BaSrSc₂Se₆ (space group Cm)
functional: r2SCAN+D3(BJ)
calculated min. direct gap: 2.152 eV

Be₂ZnCdTe₄ (space group Pm)
functional: hybrid DFT (HSE06)
calculated E_gap: 2.50 eV

Cs₂Pd₂PtSe₄ (space group Fmmm)
functional: hybrid DFT (HSE06)
calculated E_gap: 1.85 eV

Ti₃WZn₂ (space group P4/mmm)
functional: PET-OMat-S (machine-learned potential)
atomic volume: 15.9 Å³ per atom

La₂PdCu (space group P4/mmm)
functional: hybrid DFT (HSE06)
K0: 60 GPa

NbVAu₂ (space group P4/mmm), (110) in-plane biaxial strain of +1.5%
functional: PBEsol+DMFT
maximum long-time d-shell magnetic moment in the paramagnetic phase: 0.874 Bohr magnetons
largest equal-time local magnetic moment of any d shell: 2.121 Bohr magnetons
QP mass enhancement: 1.544

Hg₂SiGeSe₂ (space group Pc)
functional: DFT-PBEsol
mean nearest-neighbour (NN) distance of germanium for a coordination number of 3: 2.618 Å
mean nearest-neighbour (NN) distance of silicon for a coordination number of 3: 2.482 Å

TiMo₂SiC₄ (space group P3m1)
functional: DFT-PBEsol
elastic modulus C33: 228.2 GPa
elastic modulus C44: 66.86 GPa
Poisson's ratio (Hill): 0.381
longitudinal wave speed cL in a polycrystal: 7.213 km s⁻¹
S-wave velocity of the polycrystalline material: 3.167 km s⁻¹
Debye characteristic temperature from elastic data: 463.8 K

SrSn₂TeS₂ (space group C2)
functional: DFT (LDA)
atomic volume: 27.1 Å³ per atom

Ti₂TaAl₉ (space group Fmmm)
functional: hybrid DFT (HSE06)
electronic density of states near the Fermi level (within about 0.4 eV): 0.267 states/eV per atom

Na₂CuPS₄ (space group I4̄2m)
functional: TASK
orientationally averaged effective hole mass (harmonic average): 2.852 m_0

LaInGe₂ (space group P3̄m1)
functional: DFT (LDA)
electronic density of states near the Fermi level (within about 0.4 eV): 0.370 states/eV per atom

In₃PBi₂ (space group P3m1)
functional: DFT-PBEsol
E_f: 0.04 eV atom⁻¹

TiCu₄Al (space group F4̄3m)
functional: DFT-PBEsol
K0: 154 GPa

strontium dioxide (SrO₂) (space group Cmcm)
functional: BLYP
atomic volume: 18.3 Å³ per atom
observed: SrO2 (I4/mmm): volume 13.76 Å³/atom (diffraction)

potassium monosilicide (KSi) (space group P3m1)
functional: HSE06+D3(BJ)
remark: doubtful: it includes the strain energy of another functional's geometry
E_f: 0.07 eV atom⁻¹

pyrite-type magnesium dioxide, +3% [001] uniaxial strain
functional: MACE-MPA-0 (machine-learned potential)
lowest q = 0 optical phonon frequency ν_opt (minus sign if imaginary): 178.4 cm-1

ordered Sc₀.₅In₀.₅N (space group P4/nmm), (001) in-plane biaxial strain of -1.5%
functional: DFT (r2SCAN)
lattice constant a: 3.197 Å
cell parameter along the c axis: 9.300 Å
mass per unit volume: 6.561 g/cm^3
average nearest-neighbor distance ⟨dNN⟩: 2.242 Å
shortest bond length from N to its first coordination sphere: 2.222 Å
maximum first-shell bond length around nitrogen: 2.384 Å

chalcopyrite-type CuPN₂
functional: GLLB-SC
calculated min. direct gap: 4.222 eV

HfZrAl (space group P6₃/mmc)
functional: r2SCAN+rVV10
electronic density of states near the Fermi level (within about 0.2 eV): 0.831 states/eV per atom

magnesium metavanadate (MgV₂O₆) (space group C2/m), under an applied pressure of 4 GPa
functional: DFT (r2SCAN)
lowest q = 0 optical phonon frequency ν_opt (minus sign if imaginary): 181.6 cm-1
lattice thermal conductivity at 300 K, averaged over x, y and z: 6.376 W/mK
isotropic average of the lattice thermal conductivity tensor at 300 K in the absence of isotopic disorder: 6.395 W/mK

caesium tribromide (CsBr₃) (space group R3̄m)
functional: DFT-PBEsol
low-frequency dielectric constant: 8.7

PH4Br (space group P4/nmm), +1.5% shear strain between [100] and [001]
functional: HSE06+D3
calculated E_gap: 5.30 eV

La2O2Se (space group I4/mmm), -1% biaxial strain in the (001) plane
functional: MS1
energy difference ΔE with respect to the unstrained lattice: 2.590 meV/atom
mean biaxial stress (tension positive): -1.873 GPa

CV₂ (space group P3̄m1), +1% [0001] uniaxial strain
functional: PET-OMat-S (machine-learned potential)
lowest q = 0 optical phonon frequency ν_opt (minus sign if imaginary): 224.2 cm-1

Bi₂S₂Se (space group Immm)
functional: DFT (r2SCAN)
orientationally averaged effective hole mass (harmonic average): 0.257 m_0

Ti₇Cr (space group Cmmm)
functional: DFT-PBEsol
calculated E_gap: 0.00 eV

MgGa₂GeN₄ (space group I4̄2m), -1.5% [001] uniaxial strain
functional: BEEF-vdW
atomic volume: 11.9 Å³ per atom

Ba2AuIn3 (space group Cm), at 2 GPa
functional: DFT (r2SCAN)
remark: without LO-TO splitting
top zone-centre optical mode: 147 cm-1

LuBrI₂ (space group P2₁/m), (010) in-plane biaxial strain of +1.5%
functional: rVV10
energy difference ΔE with respect to the unstrained lattice: 1.207 meV/atom
mean biaxial stress (tension positive): 0.358 GPa

chalcopyrite cadmium tin diphosphide (space group I4̄2d), +4.5% [110]/[001] shear strain
functional: HISS
remark: without LO-TO splitting
top zone-centre optical mode: 371 cm-1

Si₃C (space group P3m1)
functional: DFT-PBEsol
resistivity–mean free path product in the basal plane: 15.21 10⁻¹⁶ Ω m²
(ρλ)_c: 36.19 10⁻¹⁶ Ω m²